Computed values

| Crystal | Space group | Case | Theory | Remark | Result | expt. |
|---|---|---|---|---|---|---|
| ZnInGaSe$_{2}$STe | P1 | - | DFT-HSE06 | - | computed energy band gap 2.07 eV | - |
| LaPdZnGe2 | I-4m2 | +2% biaxial strain in the (110) plane, other dimensions held | PET-MAD-S 1.6 (machine-learned potential) | - | lowest q = 0 optical phonon frequency ν$_{opt}$ (minus sign if imaginary) 25.12 cm-1 | - |
| PdNiGeSi | Pmn2$_{1}$ | - | PET-OMat-S (machine-learned potential) | - | lowest q = 0 optical phonon frequency ν$_{opt}$ (minus sign if imaginary) 93.12 cm-1 | - |
| 3R-ZIS | - | biaxially strained by +1.5% in the (0001) plane | optB88-vdW+U | - | mean atomic volume 23.7 Å³ per atom | unstrained ZnIn2S4 (R3m): volume 22.65 Å³/atom (diffraction) |
| CsK$_{2}$OCl | P4/mbm | - | DFT-PBEsol | - | arithmetic mean of the Voigt and Reuss shear moduli 11.18 GPa; Young's modulus (Voigt–Reuss–Hill average) 28.17 GPa; elastic constant C$_{11}$ 35.22 GPa; elastic constant C$_{12}$ 12.24 GPa; elastic constant C$_{13}$ 9.04 GPa | - |
| TaNiSi$_{4}$ | R$\bar{3}$m | - | DFT-PBEsol | - | ΔH$_{f}$ -0.28 eV per atom | - |
| Rb$_{3}$YCl$_{6}$ | R$\bar{3}$ | - | DFT (LDA) | - | ΔH$_{f}$ -2.33 eV per atom | - |
| Sr2MgAu | R3m | - | PET-OMat-S (machine-learned potential) | - | lowest q = 0 optical phonon frequency ν$_{opt}$ (minus sign if imaginary) 60.05 cm-1 | - |
| Sc$_{2}$InAlN$_{4}$ | R3m | biaxially strained by +2.25% in the (0001) plane | PET-OMAD-S (machine-learned potential) | - | mean atomic volume 11.2 Å³ per atom | - |
| Ba2LaSbO6 | R-3 | - | MVS | - | computed smallest direct gap 5.311 eV | - |
| Ni2In2Sb | P-3m1 | - | DFT-PBEsol | without LO-TO splitting | maximum zone-center phonon frequency (no LO-TO splitting) 185 cm-1 | - |
| Ga3BP3Sb | Amm2 | - | DFT-r2SCAN | - | ρ$_{calc}$ 4.571 g/cm³; average distance from each atom to its closest neighbor 2.208 angstrom; a 3.819 angstrom; b 7.607 angstrom; unit-cell parameter c 10.87 angstrom; mean distance d$_{avg}$ of the 4 nearest atoms from the Ga site 2.399 angstrom | - |
| wurtzite beryllium sulfide | - | biaxially strained by -1% in the (0001) plane | DFT-r2SCAN | - | a 3.403 angstrom; unit-cell parameter c 5.684 angstrom; ρ$_{calc}$ 2.393 g/cm³; average distance from each atom to its closest neighbor 2.094 angstrom; minimum first-shell coordination distance d$_{min}$ of Be 2.094 angstrom; d$_{max}$ from Be to its first coordination shell 2.118 angstrom | unstrained BeS (ZnS type, F-43m): density 2.36 g/cm³ |
| Ga$_{3}$AlAs$_{2}$Sb$_{2}$ | R3m | +1% strain applied along the [1$\bar{1}$00] axis | MACE-MPA-0 (machine-learned potential) | - | mean atomic volume 26.9 Å³ per atom | - |
| Pd$_{4}$Ag$_{3}$ | I4/mmm | - | DFT-PBEsol | without LO-TO splitting | maximum zone-center phonon frequency (no LO-TO splitting) 207 cm-1 | - |
| AlB$_{2}$P$_{2}$As | I$\bar{4}$m2 | biaxially strained by +2% in the (001) plane | DFT-r2SCAN | - | a 3.520 angstrom; unit-cell parameter c 15.04 angstrom; ρ$_{calc}$ 3.305 g/cm³; average distance from each atom to its closest neighbor 2.113 angstrom; minimum first-shell coordination distance d$_{min}$ of Al 2.315 angstrom; d$_{max}$ from Al to its first coordination shell 2.315 angstrom | - |
| LiAuH2 | R-3m | -1.5% uniaxial strain along [0001] | DFT-r2SCAN | - | ⟨ε$_{⊥}$⟩ 0.363 % | - |
| SrIrZnCd | Cm | - | optB86b-vdW | - | mean density of states in a window of roughly ±0.4 eV centred on E$_{F}$ 0.509 states/eV per atom | - |
| vanadium aluminum carbide MAX phase | P6$_{3}$/mmc | - | DFT-r2SCAN | - | mean atomic volume 11.8 Å³ per atom | - |
| Cd₂Zn₂SSeTe₂ | Fmm2, No. 42 | - | revPBE0 | - | transverse elastic wave velocity in the polycrystal 1.964 km/s; Debye temperature (elastic) 214.2 K | - |
| LaAuGa$_{2}$ | R$\bar{3}$m | - | LAK | doubtful: it includes the strain energy of another functional's geometry | ΔH$_{f}$ -0.66 eV per atom | - |
| Ag$_{2}$HgSiS$_{2}$Se$_{2}$ | C2 | - | PBEsol+D3(BJ) | doubtful: the gap is so narrow that the bands may be inverted | m$_{e}$* 0.12 m₀ | - |
| AuBa₂N | R-3m, No. 166 | - | DFT-r2SCAN | - | mean atomic volume 28.2 Å³ per atom | - |
| LuSiS | P4/nmm | - | DFT-PBEsol | - | mean density of states in a window of roughly ±0.4 eV centred on E$_{F}$ 0.285 states/eV per atom; maximum zone-centre vibrational frequency of the computational cell 332.7 cm-1 | - |
| RhPt$_{3}$ | Pmmm | - | DFT (LDA) | doubtful | average Fermi velocity 3.285 10⁵ m/s | - |
| LaTiAlGe$_{2}$ | I$\bar{4}$m2 | - | DFT-r2SCAN | doubtful | bulk resistivity at room temperature 93.9 micro-ohm cm | - |
| molybdenum (Mo) | - | biaxially strained by +1.6% in the (110) plane | DFT-HSE06 | - | computed energy band gap 0.00 eV | unstrained Mo (Im-3m): band gap 0 eV (a metal, no gap) |
| SrPdCl$_{6}$ | R$\bar{3}$ | - | DFT-PBEsol | - | ΔH$_{f}$ -1.19 eV per atom | - |
| LaRu$_{2}$Si$_{2}$N | I4/mmm | - | DFT-r2SCAN | - | mean density of states in a window of roughly ±0.2 eV centred on E$_{F}$ 0.236 states/eV per atom | - |
| Sr$_{3}$Ti$_{2}$ZrO$_{9}$ | P$\bar{3}$m1 | - | DFT-r2SCAN | - | ρ$_{calc}$ 5.191 g/cm³; average distance from each atom to its closest neighbor 2.123 angstrom; a 5.631 angstrom; unit-cell parameter c 6.919 angstrom; mean distance d$_{avg}$ of the 6 nearest atoms from the Zr site 2.066 angstrom | - |
| CdInAlTe$_{4}$ | I$\bar{4}$ | - | HISS+SOC | - | Debye temperature (elastic) 177.8 K | - |
| WHfNbO6 | P1 | - | DFT-PBEsol | - | ρ$_{calc}$ 4.606 g/cm³; average distance from each atom to its closest neighbor 1.878 angstrom; a 5.436 angstrom; b 5.628 angstrom; unit-cell parameter c 7.061 angstrom; mean distance d$_{avg}$ of the 4 nearest atoms from the Nb site 1.876 angstrom | - |